BeZn3SeTe3 in Pmm2 by DD-r²SCANH -> calculated band gap 2.55 eV
KAcSe₂ in R3̄m by PBE0-1/3 -> calculated band gap 4.57 eV
AgRh₂Ge in P4/mmm by HSE06 -> calculated band gap 0.00 eV
CdSnS₂ in P4/mmm by LDA -> calculated band gap 0.00 eV
Mg2HgZn2Se5 in R3m by RS-DDH -> calculated band gap 1.68 eV
WC-type NbN in P6̄m2, at 2.5 GPa by HSE06 -> calculated band gap 0.00 eV; vs experiment: NbN (phase not stated) at ambient pressure: band gap = 0 eV (a metal, no gap)
V₄C in I4₁/amd by r2SCAN -> calculated band gap 0.00 eV
MgGeN₂ in R3̄m by GW (G0W0 from PBE) -> calculated band gap 3.66 eV; vs experiment: MgGeN2 (Pna21): band gap = 4.28 eV (film, optical transmittance)
AuCaSrSb in F4̄3m, +1.5% [100] uniaxial strain by GW (G0W0 from HSE06) -> calculated band gap 0.67 eV
Al3AsSb2 in I-4m2, -3.6% biaxial strain in the (001) plane, other dimensions held by DD-RSH-CAM -> calculated band gap 1.46 eV
K3InBr4 in I4/mmm, +3.6% biaxial strain in the (001) plane by MN15-L -> calculated band gap 2.71 eV
WSTe in R3m, at 4.5 GPa by HLE16 -> calculated band gap 0.76 eV